Simulation summary

formula & symmetry & case & method & remark & result & lab value \\
\hline
GaIn2N6Sc3 & Pm & - & PET-OMat-S (machine-learned potential) & - & volume 12 Å^3/atom & - \\
BiVN2F2 & Cmmm & (010) surface, 3.8 Å film & DFT-LDA & doubtful: it includes the strain energy of another functional's geometry & E_surf 0.4 J m-2 & - \\
(010) ordered ScTa0.5Nb0.5O4 surface & Cmmm & 10.4 Å film & DFT (PBE) & - & conduction band minimum below the vacuum level 5.0 eV & - \\
ordered Hf0.5Zr0.5C & R-3m & neutral Hf monovacancy, under +1% of biaxial strain in the (0001) plane ({111} on the underlying cubic axes), 32-atom cell & DFT (PBE) & - & average DOS within approximately ±0.4 eV of the Fermi level 0.300 states/eV per atom & - \\
alpha-GeSe & Pnma & sheet, 2 layers & DFT-LDA & - & VBM depth below vacuum 4.8 eV & GeSe (orthorhombic (GeS-type, Pnma)): ionisation energy 5.47 eV (photoemission) \\
As7B4Ga3 & Cm & - & DFT (PBEsol) & doubtful & calculated E_gap (HOMO-LUMO) 0.216 eV & - \\
(11-20) ordered In0.8Ga0.2As0.4Sb0.6 surface & R3m & 8.9 Å film & MACE-MPA-0 (machine-learned potential) & - & E_surf 0.4 J m-2 & - \\
hcp lithium & P6_3/mmc & - & DFT (PBE) & - & average DOS within approximately ±0.4 eV of the Fermi level 0.476 states/eV per atom; unscreened plasma energy averaged over polarisation directions 6.523 eV; in-plane Drude plasma frequency 6.476 eV; intraband plasma frequency ωp (E ∥ c) 6.616 eV; orientationally averaged ρλ figure of merit 9.578 10⁻¹⁶ Ω m²; resistivity–mean free path product in the basal plane 9.588 10⁻¹⁶ Ω m² & Li (Im-3m): plasma energy 6.4 eV (Drude fit to optical data), plasma energy 6.4 eV (by fitting optical data) \\
ordered Sn0.25Ge0.5Si0.25O2 & Pm & - & BLYP & - & hole effective mass (harmonic mean over directions) 1.404 m_e & - \\
silicon phosphide (SiP) & - & As atom occupying a P lattice site (site 2 of 3) in a sheet, 1 in 18 & PBE0@PBE & doubtful & VBM depth below vacuum 6.5 eV & - \\
Be2Co4GaGe & R-3m & - & PET-OMat-S (machine-learned potential) & - & elastic stiffness coefficient c44 88.89 GPa & - \\
molybdenum trioxide (MoO3) & - & P atom occupying an O lattice site (site 1 of 3) in a sheet, 8.33% P & DFT-LDA & doubtful & conduction band minimum below the vacuum level 7.3 eV & - \\
C & Fd-3m & (110) surface, 8.8 Å film, hydrogen-capped & rSCAN & - & VBM depth below vacuum 3.2 eV & - \\
ordered CsO3Br0.5Cl0.5 & Cm & - & HSE06@PBE & - & calculated band-gap energy 5.6 eV & - \\
S2SeZn3 & Imm2 & - & PBE0@PBE & - & calculated band-gap energy 3.7 eV & - \\
SrCu2Sb2 & P4/nmm & - & r2SCAN meta-GGA & - & average DOS within approximately ±0.4 eV of the Fermi level 0.265 states/eV per atom & - \\
Ge2SeTe & Pmc21 & - & optB88-vdW & doubtful: it includes the strain energy of another functional's geometry & E_f -0.1 eV/atom & - \\
(11-20) ordered Si0.5Ge0.5 surface & P3m1 & 7.9 Å film, hydrogen-capped & MS2 & - & VBM depth below vacuum 4.9 eV & - \\
stannite-type CZTSe & - & In atom occupying a Sn lattice site, 1 in 4 & PET-OMat-S (machine-learned potential) & - & substitutional energy -0.4 eV & - \\
HfNbSe4 & P2/m & sheet, 2 layers & PBE+D3(BJ) & - & mean distance to the closest neighbouring atom 2.619 Å; thickness t measured between outermost atomic centres 9.378 Å; average layer spacing d_avg 6.080 Å & - \\
(11-20) CdPbSSe surface & R3m & 6.3 Å film & HSE06 hybrid DFT & - & conduction band minimum below the vacuum level 3.4 eV & - \\
β-silicon nitride & - & neutral N monovacancy (site 2 of 2), 28-atom cell & DFT (PBEsol) & doubtful & net magnetic moment of the simulation cell (spin only) 0.306 μ_B; maximum atom-resolved spin moment 0.043 μ_B & - \\
argutite (germanium dioxide) & - & (100) face, 13.3 Å film & DFT (PBEsol) & - & mean distance to the closest neighbouring atom 1.864 Å; vertical distance between the film's topmost and bottommost nuclei 13.03 Å; closest atom–atom distance 1.822 Å & - \\
(10-10) hcp ruthenium surface & P6_3/mmc & 11.7 Å film & PW91 & doubtful: it includes the strain energy of another functional's geometry & E_surf 2.9 J m-2 & - \\
Al2GaP2Sb & P3m1 & neutral Ga monovacancy, 24-atom cell, from the pure elements & optB88-vdW & doubtful: it includes the strain energy of another functional's geometry & energy of formation 2.8 eV & - \\
TiNbSi4 & F222 & neutral Ti vacancy, 36-atom cell & PW91 & - & average DOS within approximately ±0.4 eV of the Fermi level 0.324 states/eV per atom & - \\
PbO-type iron telluride & - & - & DFT-LDA & doubtful: it includes the strain energy of another functional's geometry & E_f 0.0 eV/atom & - \\
Al2InMgSi2 & Pmn2_1 & - & DFT-LDA & - & average DOS within approximately ±0.4 eV of the Fermi level 0.334 states/eV per atom & - \\
Al3O6Y & R3 & - & r2SCAN meta-GGA & - & a-axis lattice constant 5.019 Å; lattice parameter c 13.18 Å & - \\
ClCuFH & R3m & nanosheet, 3 layers & PBE+D3(BJ) & - & thickness t measured between outermost atomic centres 14.60 Å; average layer spacing d_avg 5.684 Å & - \\
GeSe6Sn2 & C2/m & nanosheet, 2 layers & r2SCAN meta-GGA & - & conduction band minimum below the vacuum level 5.5 eV & - \\
ReO3-type scandium fluoride & - & Zr atom occupying a Sc lattice site, 1 in 8 & DFT (PBE) & - & net magnetic moment of the simulation cell (spin only) 1 μ_B; maximum atom-resolved spin moment 0.231 μ_B & - \\